Calculated properties

compound  space group  method  result  expt.
NiRe2O8  C2/m  r2SCAN+U+rVV10 and HSE06  electronic permittivity 3.27; ionic permittivity 1.65; refractive index 1.81; birefringence 0.077; reflectance below the gap 0.083; electronic polarisability 16.1 Å³ per formula unit  -
Rb4PbO4  P-1  r²SCAN  electronic permittivity 3.00; ionic permittivity 5.28; refractive index 1.73; birefringence 0.032; reflectance below the gap 0.072; electronic polarisability 20.1 Å³ per formula unit  -
Ba3Zn5In2O11  F-43m  r²SCAN  electronic permittivity 4.15; ionic permittivity 10.5; refractive index 2.04; birefringence 0.000; reflectance below the gap 0.117; electronic polarisability 36.4 Å³ per formula unit  -
Eu(SCN)2  C2/c  HSE06  electronic permittivity 3.64; refractive index 1.91; birefringence 0.351; reflectance below the gap 0.098; electronic polarisability 14.4 Å³ per formula unit  -
MgV4O8  C2  r2SCAN+U and HSE06  electronic permittivity 4.70; ionic permittivity 9.15; refractive index 2.17; birefringence 0.101; reflectance below the gap 0.136; electronic polarisability 19.2 Å³ per formula unit  -
NaFe(SeO4)2  C2/m  HSE06  electronic permittivity 3.09; refractive index 1.76; birefringence 0.123; reflectance below the gap 0.075; electronic polarisability 15.7 Å³ per formula unit  -
YTiBO5  C2/c  HSE06  electronic permittivity 4.38; refractive index 2.09; birefringence 0.071; reflectance below the gap 0.125; electronic polarisability 10.4 Å³ per formula unit  -
ZnAu2F8  P21/c  r²SCAN  electronic permittivity 2.85; ionic permittivity 2.26; refractive index 1.69; birefringence 0.232; reflectance below the gap 0.066; electronic polarisability 14.0 Å³ per formula unit  -
NiAsO3  P1  HSE06  electronic permittivity 3.85; refractive index 1.96; birefringence 0.061; reflectance below the gap 0.106; electronic polarisability 6.99 Å³ per formula unit  -
AgAl5S8  F-43m  HSE06  electronic permittivity 5.80; refractive index 2.41; birefringence 0.000; reflectance below the gap 0.171; electronic polarisability 38.1 Å³ per formula unit  -
tetragonal Ruddlesden–Popper Ca3Mn2O7  -  r2SCAN+U and PBEsol+U  electronic permittivity 7.00; ionic permittivity 26.4; refractive index 2.65; birefringence 0.174; reflectance below the gap 0.204; electronic polarisability 21.1 Å³ per formula unit  -
Cd5TeSe4  P3m1  r2SCAN and r2SCAN+rVV10  electronic permittivity 6.67; ionic permittivity 3.23; refractive index 2.58; birefringence 0.010; reflectance below the gap 0.195; electronic polarisability 46.2 Å³ per formula unit  -
YCrGeO5  Pbam  HSE06  electronic permittivity 4.04; refractive index 2.01; birefringence 0.083; reflectance below the gap 0.113; electronic polarisability 10.6 Å³ per formula unit  -
NbS4  C2/c  HSE06  electronic permittivity 6.63; refractive index 2.57; birefringence 1.044; reflectance below the gap 0.194; electronic polarisability 17.5 Å³ per formula unit  -
cubic Cs2NaLaBr6  -  HSE06  electronic permittivity 2.88; refractive index 1.70; birefringence 0.000; reflectance below the gap 0.067; electronic polarisability 34.6 Å³ per formula unit  -
NaSi3BO8  P-1  HSE06  electronic permittivity 2.41; refractive index 1.55; birefringence 0.014; reflectance below the gap 0.047; electronic polarisability 11.2 Å³ per formula unit  refractive index 1.554 (at 589 nm, least principal value, immersion on a universal stage in white light)